How well do first-principles methods describe W6Ni6C (Fd-3m)?

### Debye temperature
| source | value | notes |
|---|---|---|
| r2SCAN | 451 K | calculated |
| lab | 407 K | calorimetric, T^3 term of low-temperature specific heat |

### Lattice constant a
| source | value | notes |
|---|---|---|
| PBE | 10.91 Å | calculated |
| lab | 10.896 Å | powder, 295 K, X-ray diffraction |